Simulation summary

PW91+SOC gives Cu₂Te (Fm3̄m) (remark: doubtful) a density of states within about 0.2 eV of the Fermi energy of 0.051 states/eV per atom.

HSE06 gives rhombohedral LaFeO₃ (at 6 GPa) (remark: doubtful: the step to a band edge, which was taken from another method's bands, may not hold here) a calculated lowest direct bandgap of 3.412 eV.

LDA gives kagome LuMn6Sn6 (P6/mmm) (+2% biaxial strain in the (0001) plane) a density of states within about 0.4 eV of the Fermi energy of 0.645 states/eV per atom, a degree of spin polarisation around E_F of -5.48 %, a largest local spin magnetic moment μ_spin of 2.054 μB, an E_strain of 12.11 meV atom⁻¹ and a direction-averaged in-plane stress σ_ip (positive for tension) of 5.789 GPa. Experiment gives unstrained LuMn6Sn6 (P6/mmm) an ordered moment of 2.14 μB (for Mn, 2 K, neutron diffraction).

LDA gives InGa₃O₆ (Cm) (-3% biaxial strain in the (010) plane) an electron effective mass m* of 0.21 mₑ.

MACE-MPA-0 (machine-learned potential) predicts that MgSnN₂ (P3m1) (at 8 GPa) has a volume per atom of 13.7 Å³/atom.

PBEsol predicts that ZrSiC₂ (P3m1) (remark: doubtful) has an electron effective mass m* of 0.59 mₑ.

LDA predicts that Mg2ScGa3O8 (Cm) (-1.5% biaxial strain in the (001) plane) has an electron effective mass m* of 0.30 mₑ.

rVV10 gives WMoS₆ (Amm2) (+1.5% biaxial strain in the (001) plane) a density of states within about 0.2 eV of the Fermi energy of 0.299 states/eV per atom, an E_strain of 2.812 meV atom⁻¹ and a direction-averaged in-plane stress σ_ip (positive for tension) of 1.210 GPa.

PBE predicts that ZrHfO₄ (P4/mmm) has a volume per atom of 11.1 Å³/atom.

PET-OMat-S (machine-learned potential) predicts that BiAlO₃ (R3m) (+3% biaxial strain in the (0001) plane) has a volume per atom of 12.1 Å³/atom.

PBE+D3(BJ) predicts that Ga₃PAs₂ (Cm) (Cm order with 50% unlike pairs) has a calculated E_gap of 0.95 eV.

r2SCAN predicts that Ti₂MnFe (P4/mmm) (+1.5% biaxial strain in the (001) plane) (remark: doubtful) has a total magnetic moment per atom of 0.26 μB per atom.

Stillinger-Weber (force field) predicts that Cd₅S₄Se (R3m) (+1.6% biaxial strain in the (10-10) plane) has a volume per atom of 26.0 Å³/atom.

HSEsol predicts that VCuBr2F (P2/m) has a total magnetic moment per atom of 0.60 μB per atom.

GFN1-xTB (tight binding) predicts that SnSi₄C₅ (I4̄) has a calculated lowest direct bandgap of 2.383 eV.

PBE predicts that Ni₃SO₆ (R3) (no spin) has a lattice parameter a of 4.920 Å, a unit-cell edge length c of 15.21 Å, a ρ_calc of 4.752 g/cm^3 and an average nearest-neighbor distance of 1.699 Å.

PBEsol gives InGaO₃ (R3c) (+2% biaxial strain in the (10-10) plane) a unit-cell edge length c of 14.09 Å, a ρ_calc of 6.818 g/cm^3, an average nearest-neighbor distance of 1.985 Å, a d_min(In–first shell) of 2.122 Å, a longest In bond length in the first coordination shell of 2.271 Å and a strain along the (101̄0) plane normal of -1.567 %.

MACE-MPA-0 (machine-learned potential) predicts that Li4In2GaSb (R-3m) has a Hill shear modulus of 12.02 GPa, an isotropic Young's modulus in the Voigt–Reuss–Hill (VRH) scheme of 31.79 GPa, a stiffness matrix element C11 of 56.18 GPa, a stiffness matrix element C12 of 21.88 GPa, a stiffness matrix element C13 of 13.33 GPa and a stiffness matrix element C33 of 59.73 GPa.

r2SCAN gives SiGe (R3m) a hole eff. mass (directional harmonic avg.) of 0.190 mₑ.

PBEsol predicts that 10H-SiC (P3m1) (+1% uniaxial strain along [0001]) has a calculated E_gap of 1.86 eV. In the lab, unstrained SiC (4H, P63mc) shows a band gap of 3.27 eV (298 K).

SevenNet-0 (machine-learned potential) predicts that InAl3O6 (R3) (remark: without LO-TO splitting) has a maximum zone-center phonon frequency (no LO-TO splitting) of 681 cm-1.

PET-OMat-S (machine-learned potential) predicts that TiMo₂N₃ (P6₃/mmc) has a ΔE_f of -0.83 eV/atom.

PBE predicts that BaLi₂SnSe₄ (P4̄2c) has a ΔE_f of -1.03 eV/atom.

WC gives Pb₂CdSe₃ (P3̄m1) a calculated E_gap of 0.47 eV.

PBEsol predicts that Ag3BO3 (R32) (-1.2% uniaxial strain along [0001]) has a volume per atom of 12.7 Å³/atom. In experiments on unstrained Ag3BO3 (R32), the volume is 13.59 Å³/atom (diffraction).

PBE predicts that NbW₂MoSi₈ (Cmmm) (remark: doubtful: the average over energy may be far from the value at the Fermi level itself, and can even change the other way) has a density of states within about 0.4 eV of the Fermi energy of 0.234 states/eV per atom.

LDA (VWN) gives CuGe₂SnO₅ (P3m1) a calculated E_gap of 0.00 eV.

PBEsol gives Sn₆O (P3̄1m) (at 8 GPa) a volume per atom of 21.2 Å³/atom.

PBEsol gives Ge₃SiO₈ (R3̄) (+1.2% biaxial strain in the (0001) plane) (remark: without LO-TO splitting) a maximum zone-center phonon frequency (no LO-TO splitting) of 723 cm-1.

SevenNet-l3i5 (machine-learned potential) predicts that In₃Sb₂As (C222) has a ΔE_f of -0.15 eV/atom.

r2SCAN gives La₂Ag₄TlCd (P4/mmm) a density of states within about 0.2 eV of the Fermi energy of 0.656 states/eV per atom.

PBE+D3(BJ) gives K₂CuF₄ (P2₁/c) a total magnetic moment per atom of 0.14 μB per atom.